First-principles data

Calculations on trigonal Hf3Zr3Al6C10 (space group P3m1, No. 156) (pressure: 2.5 GPa) with r2SCAN meta-GGA yield a density of states within about 0.4 eV of the Fermi level of 0.081 states/eV per atom.

With HSEsol, we obtain for orthorhombic ZrSi2O6 (space group C222, No. 21) a theoretical smallest direct gap of 6.914 eV.

Calculations on tetragonal HfNb2WN2 (space group P4mm, No. 99) with PET-OMat-S (machine-learned potential) yield a formation energy of -0.62 eV/atom.

Calculations on fct CoPt with DFT (PBE) yield a density of 15.63 g/cm³, a mean distance to the nearest neighbour of 2.663 Å, a lattice constant a of 2.692 Å, a lattice constant c of 3.724 Å and a shortest distance from Pt to another atom of 2.663 Å. In the lab, it shows a = 2.691, c = 3.684 Å (diffraction). In the lab, CoPt (phase not stated) shows a density of 15.7 g/cm³ (X-ray density).

With r2SCAN meta-GGA, we obtain for zinc-blende GaP ([110] axis strained uniaxially by +1%) a hole mass (harmonic mean over directions) of 0.234 m_e, an energy relative to the unstrained cell of 0.856 meV/atom and a uniaxial stress, positive in tension of 1.451 GPa. In experiments on unstrained GaP (sphalerite, F-43m), the hole mass is 0.67 m_e.

Calculations on tetragonal SmHfSi (space group I4/mmm, No. 139) with MACE-MPA-0 (machine-learned potential) yield a lowest optical phonon at the zone centre (negative if imaginary) of 66.24 cm⁻¹.

Calculations on orthorhombic ordered Zr0.75Hf0.25O2 (space group Amm2, No. 38) ([100] axis strained uniaxially by -3%) with DFT (PBE) yield a volume of 11.4 Å³/atom.

With rev-vdW-DF2, we obtain for MoReTe4 (space group C2/m) (+2.4% uniaxial strain along [010]) a density of states within about 0.4 eV of the Fermi level of 0.428 states/eV per atom and a uniaxial stress, positive in tension of 1.465 GPa.

With DFT-LDA, we obtain for trigonal ordered Cd0.5Hg0.5Te (space group P3m1, No. 156) (P3m1 atomic arrangement with 50% mixed pairs) (remark: doubtful: it includes the strain energy of another functional's geometry) an energy relative to the P3m1 order with 38% unlike pairs of 0.468 meV/atom.

With SevenNet-0 (machine-learned potential), we obtain for rhombohedral ScAlO3 (space group R3c, No. 161) ((0001)-plane biaxial strain: +3%) an energy relative to the unstrained cell of 23.08 meV/atom and a mean in-plane stress, positive in tension of 12.03 GPa.

Calculations on monoclinic BaTiTe3 (space group Pm, No. 6) with DFT (PBE) yield a mean distance from the Te site to its first shell of neighbours of 2.703 Å.

Calculations on a nanosheet of CuO (keeping the SnO lattice) with r2SCAN meta-GGA yield a density of states within about 0.4 eV of the Fermi level of 0.444 states/eV per atom.

Calculations on tetragonal RbInCuN2 (space group P-4m2, No. 115) with SevenNet-0 (machine-learned potential) (remark: without LO-TO splitting) yield a highest zone-center phonon frequency of 464 cm-1.

Calculations on a nanosheet of BiSbTe3 (ε_biax = +0.5% in plane) with MACE-MPA-0+D3(BJ) (machine-learned potential) yield an energy relative to the unstrained cell of 0.337 meV/atom and a mean in-plane stress, positive in tension of 0.336 N/m.

With DFT (PBE), we obtain for BaCaNb2O6 (space group P4/mmm) (remark: doubtful) a density of states within about 0.2 eV of the Fermi level of 0.250 states/eV per atom.

Calculations on orthorhombic Rh4Ni4Zn5C4 (space group Cmmm, No. 65) with DFT (PBE) yield a lattice constant a of 8.280 Å, a lattice constant b of 17.16 Å and a lattice constant c of 2.727 Å.

With DFT (PBEsol), we obtain for orthorhombic TiZrGe (space group Cmcm, No. 63) a theoretical band gap of 0.00 eV.

Calculations on trigonal TaNbCN (space group P3m1, No. 156) with DFT (PBE) (remark: without LO-TO splitting) yield a highest zone-center phonon frequency of 714 cm-1.

Calculations on rhombohedral ordered IrGe0.25Si0.75 (space group R3, No. 146) with MACE-MPA-0 (machine-learned potential) yield a shear modulus (Hill average) of 94.41 GPa, a Young's modulus (Hill average) of 253.9 GPa, an elastic constant C11 of 410.2 GPa, an elastic constant C12 of 206.2 GPa, an elastic constant C13 of 203.2 GPa and an elastic constant C33 of 403.5 GPa.

Calculations on hcp Re (space group P63/mmc, No. 194) (pressure: 2.5 GPa) with optB88-vdW yield a volume of 14.8 Å³/atom. In the lab, Re (P63/mmc) at ambient pressure shows a volume of 14.71 Å³/atom (diffraction).

With DFT (PBEsol), we obtain for IrMnCoSi (space group F-43m) a volume of 12.1 Å³/atom.

Calculations on WMo3S5Se3 (space group Pm) (+1% uniaxial strain along [010]) with PBE+D3(BJ) yield an energy relative to the unstrained cell of 1.098 meV/atom and a uniaxial stress, positive in tension of 1.933 GPa.

With SevenNet-l3i5 (machine-learned potential), we obtain for monoclinic W2MoGe3Si3 (space group Cm, No. 8) ((001)-plane biaxial strain: -1.5%) a volume of 14.3 Å³/atom.

Calculations on SnSi2CGe2 (space group Cm) (+2.4% biaxial strain in the (001) plane) with r2SCAN meta-GGA (remark: doubtful) yield a density of states within about 0.2 eV of the Fermi level of 0.108 states/eV per atom.